First-principles data

- ZnLi2GeO4 (Pc): r²SCAN+rVV10 calculated band gap 3.82 eV
- SnAcTlCl6 (P3): r²SCAN+rVV10 calculated band gap 3.55 eV
- TaLiSiO5 (P21/c): r²SCAN+rVV10 calculated band gap 4.43 eV
- K2NaB3F12 (P213): r²SCAN+rVV10 calculated band gap 8.65 eV
- BaCaH4 (Pmc21): r²SCAN calculated band gap 3.30 eV
- Na4SnS4 (P-421c): HSE calculated band gap 3.21 eV; vs experiment: Na4SnS4 (tetragonal, second modification): band gap = 3.25 eV
- ThSb2 (P4/nmm): r²SCAN calculated band gap 0.00 eV
- Be3Co8B6 (Cmmm), non-spin-polarized: r²SCAN calculated band gap 0.00 eV
- TlKCl2 (P4/nmm): optB86b-vdW calculated band gap 2.97 eV
- Tl3TaO4 (P63/m): DD-r²SCANH with spin-orbit coupling calculated band gap 3.02 eV
- PbKF3 (R3c): HSE calculated band gap 5.35 eV
- AlNa2BS4 (I-4): HSE calculated band gap 4.78 eV
- CoNb2B4 (C2/m): r²SCAN calculated band gap 0.00 eV
- UK2O4 (I4/mmm): DD-r²SCANH with spin-orbit coupling calculated band gap 4.53 eV
- GaCsSbBr7 (Cmc21): G0W0 with spin-orbit coupling calculated band gap 4.65 eV
- ZnGeSe2 (P3m1): HSE calculated band gap 1.65 eV
- Pb2Ba3Cl10 (Pnma): HSE calculated band gap 5.27 eV
- PbCl2-type BaBrCl (Pnma): HSE calculated band gap 5.64 eV
- BaSbS2F (Pc): r²SCAN+rVV10 calculated band gap 1.77 eV
- layered LiRhO2 (R-3m): DD-r²SCANH with spin-orbit coupling calculated band gap 3.49 eV
- Ir4RbSi3 (P4/mmm): r²SCAN calculated band gap 0.00 eV
- Si2H2O (Cm): r²SCAN+rVV10 calculated band gap 1.37 eV; vs experiment: Si2H2O (siloxene, planar): optical gap = 2.6 eV (as prepared, approximate absorption edge, diffuse reflectance)
- YRhB4 (Cmmm): r²SCAN calculated band gap 0.00 eV
- CrVO4-type InPO4 (Cmcm): optB86b-vdW calculated band gap 2.49 eV; vs experiment: band gap = 4.5 eV (orthorhombic)
- TaInPb2O6 (R3): HSE calculated band gap 4.05 eV
- PtAg2Br6 (P-31m): DD-r²SCANH with spin-orbit coupling calculated band gap 1.16 eV
- LiClO4 (Pnma): HSE calculated band gap 8.42 eV
- Be2KBr3Cl2 (Cm): r²SCAN+rVV10 calculated band gap 4.95 eV
- NaBeP (P4/nmm): HSE calculated band gap 2.22 eV
- CdFr4P2 (R-3m): HSE calculated band gap 0.90 eV
- NbLaO4 (I41/a): PBE0 calculated band gap 6.64 eV; vs experiment: NbLaO4 (monoclinic fergusonite, C2/c): band gap = 4.35 eV (powder, UV-vis diffuse reflectance)
- BaK3SbTe (Pmma): HSE calculated band gap 1.06 eV